Computed values

When Nb (Im-3m) is measured, the volume is 18.07 Å³/atom (diffraction). We ran DFT-r2SCAN on Nb (niobium) (space group Fddd) and found that its average volume per atom is 18.3 Å³ per atom.
We ran PET-MAD-S 1.6 (machine-learned potential) on Ba2LaAgF8 (space group I4/mmm) and found that its heat of formation is -3.78 eV atom⁻¹.
When Ni3InSi2 (space group P6/mmm) is calculated with DFT-PBEsol, the frequency of the lowest Γ-point optical mode (negative values denote imaginary frequencies) is 61.22 cm-1, the phonon-limited basal-plane resistivity at 300 K is 25.91 μΩ-cm, the ρ<sub>ph</sub>(300 K) along c is 8.915 μΩ-cm, the electron-phonon coupling constant λ is 0.330 and the electronic mean free path at T = 300 K is 9.976 nm.
When unstrained CuAlS2 (chalcopyrite, I-42d) is measured, the band gap is 3.49 eV (300 K, direct, electroreflectance). We ran HISS on chalcopyrite copper aluminum disulfide ((110) plane strained biaxially by +1.5%) and found that its calculated electronic band gap is 3.77 eV.
We ran DFT-PBEsol on RhPSe (space group P2<sub>1</sub>3) and found that its VRH Poisson's ratio is 0.250, its longitudinal acoustic velocity (polycrystalline average) is 6.451 km/s, its transverse elastic wave velocity in the polycrystal is 3.724 km/s and its Debye temperature Θ<sub>D</sub> from the average sound velocity is 487.6 K.
When Y<sub>3</sub>Te<sub>2</sub>Se (space group P-3m1) is calculated with PET-OMat-S (machine-learned potential) (remark: without LO-TO splitting), the top zone-centre optical mode is 197 cm-1.
We ran DD-r2SCANH on LuGeNO<sub>2</sub> (space group Imma) and found that its calculated lowest direct band-gap energy E<sub>dir</sub> is 3.244 eV.
When rutile tantalum dioxide (space group P4<sub>2</sub>/mnm) is calculated with LDA (VWN), the electronic density of states near the Fermi level (within about 0.2 eV) is 0.411 states/eV per atom.
When GaAlSe<sub>3</sub> (space group Cc) is calculated with DFT-HSE06, the heat of formation is -0.84 eV atom⁻¹.
We ran DFT-r2SCAN on FeSnF6 (space group R-3) and found that its heat of formation is -2.57 eV atom⁻¹.
We ran DFT-PBEsol on TiV<sub>2</sub>RuN<sub>2</sub> (space group Imm2) and found that its average volume per atom is 10.8 Å³ per atom.
When Sn<sub>3</sub>Si<sub>6</sub>C (space group Imm2) is calculated with DFT-r2SCAN, the heat of formation is 0.37 eV atom⁻¹.